Simulation summary

Compound; Space group; Theory; Remark; Highest phonon wavenumber at q = 0 (without LO–TO splitting) [cm^-1]; measured
CaZnF4; I41/amd; r2SCAN meta-GGA; without LO-TO splitting; 555; CaZnF4 (scheelite, I41/a): highest zone-centre phonon = 474 cm⁻¹ (single crystal, 300 K, Raman scattering)
LiTl3Mo2O8; P63mc; r2SCAN meta-GGA; without LO-TO splitting; 979; -
tungsten oxytetrachloride; I4; r2SCAN+rVV10; without LO-TO splitting; 820; -
rhombohedral graphite (carbon); R-3m; r2SCAN+rVV10; without LO-TO splitting; 1592; C (diamond, Fd-3m): highest zone-centre phonon = 1332 cm⁻¹ (single crystal, T2g, Raman)
Na2BaCoV2O8; P-3; r2SCAN+U; without LO-TO splitting; 905; -
Ca9Sn3N2; P-3m1; r2SCAN meta-GGA; without LO-TO splitting; 429; -
Sr2Ru2O7; Fd-3m; r2SCAN meta-GGA; "has imaginary modes; without LO-TO splitting"; 694; -
CaSnSe3; R-3; r2SCAN+rVV10; without LO-TO splitting; 227; -
SrTeO3·H2O; P21/c; r2SCAN+rVV10; without LO-TO splitting; 3249; -
BaSr2SnO5; Immm; r2SCAN meta-GGA; "has imaginary modes; without LO-TO splitting"; 726; -
MgMn3F8; Pm-3m; r2SCAN+U; "has imaginary modes; without LO-TO splitting"; 452; -
Na6CoSe4; P63mc; r2SCAN meta-GGA; without LO-TO splitting; 233; -
RuSi4P4; P1; r2SCAN meta-GGA; without LO-TO splitting; 524; -
AlSe; P-6m2; r2SCAN+rVV10; without LO-TO splitting; 461; -
Ag4MnSb2S6; P21/c; r2SCAN meta-GGA; without LO-TO splitting; 342; -
NaNdO2; I41/amd; r2SCAN meta-GGA; without LO-TO splitting; 391; -
ordered CuGa0.5Al0.5SeS; C2; r2SCAN meta-GGA; without LO-TO splitting; 417; -
ZnIn2CrF6; I4/mmm; r2SCAN+U; "has imaginary modes; without LO-TO splitting"; 503; -
La3SbO3; C2/m; r2SCAN meta-GGA; without LO-TO splitting; 467; -
L10 MnIr; P4/mmm; r2SCAN meta-GGA; without LO-TO splitting; 240; -
lithium ethanethiolate; P21/c; r2SCAN+rVV10; without LO-TO splitting; 3109; -
Sr2MgGe2O7 melilite; -; r2SCAN meta-GGA; without LO-TO splitting; 861; -
Sr3Ga4O9; P-1; r2SCAN meta-GGA; without LO-TO splitting; 755; -
delta-Pd2Al3; P-3m1; r2SCAN meta-GGA; without LO-TO splitting; 343; -